Q: What does GGA-PBEsol give for Ba2Zn3As2O2 (I4/mmm)?
A: The cell volume per atom is 18.7 Å³ per atom.

Q: What does PET-OMAD-S+D3(BJ) (machine-learned potential) give for ferroelectric LiTaO3 (-2.4% biaxial strain in the (11-20) plane)?
A: The cell volume per atom is 9.9 Å³ per atom.
Experiment gives unstrained LiTaO3 (R3c) a volume of 10.57 Å³/atom (293 K, diffraction).

Q: What does MEAM (force field) give for C3Si2 (R3m, no. 160) (+1.5% biaxial strain in the (0001) plane)?
A: The cell volume per atom is 9.0 Å³ per atom.

Task: estimate the GGA-PBE result for HfSnSe4 (P4/mmm, no. 123) (at 4 GPa).
Answer: cell volume per atom 23.8 Å³ per atom

Q: What does GGA-PBEsol give for ordered Cd0.5Zn0.5Te (R3m, no. 160)?
A: The cell volume per atom is 30.8 Å³ per atom.

Task: estimate the GGA-PBEsol result for ScAlTa2O8 (P2, no. 3).
Answer: cell volume per atom 10.8 Å³ per atom

Q: What does SevenNet-l3i5 (machine-learned potential) give for Hf3ZrO8 (C2/c)?
A: The cell volume per atom is 11.4 Å³ per atom.

Q: What does Stillinger-Weber (force field) give for GaN (at 9 GPa)?
A: The cell volume per atom is 11.0 Å³ per atom.
When GaN (P63mc) at ambient pressure is measured, the volume is 11.52 Å³/atom (diffraction).

Q: What does r²SCAN give for TiMoCN (P3m1, no. 156)?
A: The cell volume per atom is 10.3 Å³ per atom.

Task: estimate the LDA result for Ru5Ir (P-6m2, no. 187) (+2.4% uniaxial strain along [1-100]).
Answer: cell volume per atom 13.4 Å³ per atom

Task: estimate the PBE+D3(BJ) result for Bi5SbSe4Te5 (Cm, no. 8).
Answer: cell volume per atom 30.9 Å³ per atom

Q: What does PET-OMat-S (machine-learned potential) give for MnCoFe2 (C2/m, no. 12)?
A: The cell volume per atom is 11.1 Å³ per atom.

Task: estimate the SevenNet-0 (machine-learned potential) result for TaCrCN (P3m1, no. 156).
Answer: cell volume per atom 10.3 Å³ per atom

Q: What does GGA-PBEsol give for HfTa3 (Cmmm, no. 65)?
A: The cell volume per atom is 18.5 Å³ per atom.

Task: estimate the PET-OMAD-S (machine-learned potential) result for SnSiGe2 (I-42d).
Answer: cell volume per atom 24.5 Å³ per atom

Q: What does GGA-PBEsol give for SrMnTiSe4 (Imma, no. 74)?
A: The cell volume per atom is 25.0 Å³ per atom.